Calculations on KTaO₃ (potassium metatantalate) (Pm3̄m, no. 221) (on the r2SCAN structure) with r2SCAN with independent particles and HSE06's gap, where absorption reaches 1 per μm (remark: by direct transitions alone, 0.66 eV above the indirect gap) yield a calculated opt. band gap of 4.24 eV. In experiments on KTaO3 (Pm-3m), the band gap is 3.6 eV (n-type).
With B3LYP, we obtain for rutile TiO2 (P42/mnm) a calculated band-gap energy of 3.66 eV. In the lab, it shows a band gap of 3.0 eV (rutile, bulk).
Calculations on FeCr2O4 (Fd-3m) with HSE06 hybrid DFT yield a mean atomic volume of 10.5 Å3/atom. In the lab, FeCr2O4 (Fd-3m) shows a volume of 10.50 Å³/atom (diffraction).
Calculations on NaCeP₂Se₆ (P2₁/c, no. 14) with HSE06 hybrid DFT yield an a-axis lattice constant of 12.664 angstrom, a cell parameter along the b axis of 7.794 angstrom, a cell parameter along the c axis of 11.779 angstrom and a β angle of 114.08 °.
With G₀W₀@r2SCAN+U, we obtain for MnPS₃ (manganese thiophosphate) (C2/m, no. 12) (on the r2SCAN+rVV10 structure) a calculated Eg^dir of 3.68 eV. Measurements on it find a band gap of 3.0 eV (monoclinic).
With HSEsol, we obtain for ZnBr₂ (zinc(II) bromide) (I4₁/acd, no. 142) a calculated band-gap energy of 4.72 eV.
With PBE0, we obtain for Sr₂CuO₂Br₂ (I4/mmm, no. 139) a mean atomic volume of 21.3 Å3/atom. In the lab, Sr2CuO2Br2 (I4/mmm) shows a volume of 19.50 Å³/atom (diffraction).
Calculations on wolframite-type indium orthotantalate with vdW-DF-cx yield a C33 of 291 GPa, a C44 of 73.9 GPa and a C66 of 72.9 GPa.
Calculations on BIBO (BIBO) with HSE06+D3 yield a calculated Eg^dir of 5.94 eV.
With BLYP, we obtain for C (carbon) (Fd3̄m, no. 227) an a-axis lattice constant of 3.597 angstrom. In experiments on it, a = 3.57 Å (diamond, natural diamond).
With DFT (PBE), we obtain for B2 MgAg (Pm-3m) a C33 of 80.7 GPa, a C44 of 48.6 GPa and a C66 of 48.6 GPa. In experiments on it, the C44 is 48 GPa (B2, single crystal, 298 K).
With PET-MAD, harmonic, on a structure that the potential relaxed and DFT didn't, we obtain for NaI (sodium iodide) (Fm3̄m, no. 225) a zone-center transverse-optic mode frequency ωTO of 116 cm^-1. Experiment gives it a zone-centre TO phonon of 117 cm⁻¹ (infrared reflectivity oscillator fit).
With BEEF-vdW, we obtain for EuZn₂P₂ (P3̄m1, no. 164) an E_form of -0.73 eV per atom.
Calculations on cementite (triiron carbide) (Pnma, no. 62) with rev-vdW-DF2 yield a Fe spin moment of 1.80 μB.
With LAK, we obtain for CsHoZnTe₃ (Cmcm, no. 63) (remark: 4f levels left out) a calculated band-gap energy of 1.89 eV. As measured, it has a band gap of 2.12 eV (orthorhombic, approximate).
Calculations on Bi₂O₂Se (bismuth oxyselenide) (I4/mmm, no. 139) (on the r2SCAN structure) with B3LYP yield a calculated band-gap energy of 1.52 eV.
With r2SCAN+rVV10, we obtain for Cu₃SbSe₃ (Pnma, no. 62) a mean atomic volume of 20.3 Å3/atom. In experiments on Cu3SbSe3 (Pnma), the volume is 20.70 Å³/atom (diffraction).
With HSE06 hybrid DFT, we obtain for TbScO₃ (terbium scandate) (Pnma, no. 62) (remark: 4f levels left out) a calculated band-gap energy of 6.37 eV. When TbScO3 (Pnma) is measured, the optical gap is 5.61 eV (extrapolated as a direct edge, at an unstated temperature, by spectroscopic ellipsometry, on a film).
With r2SCAN+D3, we obtain for Fe₄O₅ (Cmcm, no. 63) a C33 of 294 GPa, a C44 of 75.3 GPa and a C66 of 88.9 GPa.
With DFT-LDA, we obtain for Ni₃Si (trinickel silicide) (Pm3̄m, no. 221) an E_form of -0.55 eV per atom. Experimentally, it has a formation enthalpy of -149 kJ/mol (298 K).
With PBE0, we obtain for Li₂B₄O₇ (LB4) (I4₁cd, no. 110) a rigidity modulus μ of the isotropic aggregate of 44.7 GPa, an aggregate Young's modulus of 98.8 GPa, an isotropic transverse contraction ratio of 0.106, a C11 of 130 GPa, a C12 of 6.8 GPa and a C13 of 25.5 GPa. Measurements on it find a C11 of 130.9 GPa (tetragonal), a C12 of 4.6 GPa (single crystal, 298 K) and a C13 of 32 GPa (single crystal, 298 K, plate resonance).
Calculations on GdMnO₃ (gadolinium manganite) (Pnma, no. 62) with HSE06 hybrid DFT yield a calculated band-gap energy of 2.17 eV. When it is measured, the band gap is 1.2 eV (UV-visible absorption).
With revPBE+D3, we obtain for rutile-type manganous fluoride (remark: D3 may have made this false) a static k value of 9.4.
Calculations on rock-salt europium monotelluride with r2SCAN0 yield a Debye temperature θD of 194 K. When EuTe (Fm-3m) is measured, the Debye temperature is 134 K (NaCl type, 298 K, diffraction, X-ray Debye-Waller factors).
With r2SCAN meta-GGA, we obtain for Hf₅Sn₃ (P6₃/mcm, no. 193) an a-axis lattice constant of 8.407 angstrom and a cell parameter along the c axis of 5.705 angstrom. When it is measured, a = 8.36, c = 5.71 Å (D8_8).
With optB88-vdW, we obtain for ZrS₃ (zirconium trisulphide) (P2₁/m, no. 11) a mean atomic volume of 21.2 Å3/atom.
With DFT (PBE), we obtain for cubic spinel cadmium dichromium tetraoxide (remark: of the electrons alone, at long wavelengths) a real part of the refractive index of 2.48 and a birefringence Δn of 0.000.
Calculations on alpha-manganous sulfate with PBE+D3 (remark: D3 may have made this false) yield an a-axis lattice constant of 5.325 angstrom, a cell parameter along the b axis of 8.065 angstrom and a cell parameter along the c axis of 6.765 angstrom. When it is measured, a = 5.267, b = 8.046, c = 6.848 Å (diffraction, on the paper's own axes).
With vdW-DF2, we obtain for rutile zinc(II) fluoride (P4₂/mnm, no. 136) an a-axis lattice constant of 4.834 angstrom and a cell parameter along the c axis of 3.236 angstrom. Experimentally, ZnF2 (P42/mnm) has a = 4.72, c = 3.14 Å (rutile).
Calculations on L10 titanium monoaluminide with rev-vdW-DF2 yield a bulk modulus K of 117 GPa. Measurements on TiAl (γ, P4/mmm) find a bulk modulus of 110 GPa (298 K).
Calculations on EuIr₂Si₂ (I4/mmm, no. 139) with r2SCAN+rVV10 (remark: in its own antiferromagnetic order) yield a total magnetic moment per atom of 0.00 μB per atom.
Calculations on T′-Nd2CuO4 (I4/mmm) with HSE06 hybrid DFT (remark: in its own antiferromagnetic order; 4f moments left out) yield a total magnetic moment per atom of 0.00 μB per atom.